Calculated properties

| compound | space group | case | method | remark | result | measured |
|---|---|---|---|---|---|---|
| rhombohedral Sn$_{2}$GePb$_{7}$ | R3m | - | DFT-LDA | - | DOS within ~0.2 eV of E$_{F}$ 0.227 states/eV per atom | - |
| monoclinic ordered NiTe$_{0.25}$S$_{0.75}$ | Pm | +0.75% uniaxial strain parallel to [100] | TM | - | DOS within ~0.2 eV of E$_{F}$ 0.735 states/eV per atom | - |
| 3R-NbS$_{2}$ | - | +0.75% shear, axes [11$\bar{2}$0] and [1$\bar{1}$00] | r²SCAN+D3(BJ) | - | DOS within ~0.2 eV of E$_{F}$ 0.922 states/eV per atom; Fermi-surface average of v$_{F}$ 2.190 10⁵ m/s; total energy per atom referenced to zero strain 0.204 meV atom⁻¹; τ$_{shear}$ 0.447 GPa | - |
| tetragonal AgPtSc$_{2}$ | P4/mmm | - | r²SCAN+SOC | doubtful | DOS within ~0.2 eV of E$_{F}$ 0.598 states/eV per atom | - |
| cubic Lu$_{3}$MgC | Pm$\bar{3}$m | fixed MgY$_{3}$C cell | DFT (PBEsol) | - | DOS within ~0.2 eV of E$_{F}$ 1.138 states/eV per atom | - |
| AlB2-type CrB$_{2}$ | - | (11$\bar{2}$0) in-plane biaxial strain of +1.5% | SOGGA | - | DOS within ~0.2 eV of E$_{F}$ 0.877 states/eV per atom; Fermi-surface average of v$_{F}$ 2.655 10⁵ m/s; spin polarization near the Fermi level 56.55 %; largest atomic spin magnetic moment 0.561 μ_B; total energy per atom referenced to zero strain 5.242 meV atom⁻¹; average in-plane stress (tensile positive) 7.520 GPa | unstrained CrB2 (hexagonal C32 (AlB2-type), P6/mmm): ordered moment = 0.5 μB (single crystal, for Cr, neutron scattering) |
| trigonal InNbTaC | P$\bar{3}$m1 | - | r2SCAN meta-GGA | - | DOS within ~0.2 eV of E$_{F}$ 0.413 states/eV per atom | - |
| orthorhombic Al$_{4}$Ni$_{2}$ScCa | Amm2 | fixed YScNi$_{2}$Al$_{4}$ cell | MS2 | - | DOS within ~0.2 eV of E$_{F}$ 0.494 states/eV per atom | - |
| tetragonal NiMoHfSi$_{2}$ | I$\bar{4}$m2 | fixed HfCoNiSi$_{2}$ cell | rVV10 | - | DOS within ~0.2 eV of E$_{F}$ 0.707 states/eV per atom | - |
| TiAu3 | P4/mmm | - | vdW-DF3-opt2 | - | DOS within ~0.2 eV of E$_{F}$ 0.726 states/eV per atom; Fermi-surface average of v$_{F}$ 4.769 10⁵ m/s | - |
| rhombohedral PbCu$_{5}$ | R32 | - | r2SCAN meta-GGA | - | DOS within ~0.2 eV of E$_{F}$ 0.272 states/eV per atom | - |
| orthorhombic AlPt$_{4}$Ti | Cmmm | (001) in-plane biaxial strain of +2% | optB88-vdW | - | DOS within ~0.2 eV of E$_{F}$ 0.429 states/eV per atom | - |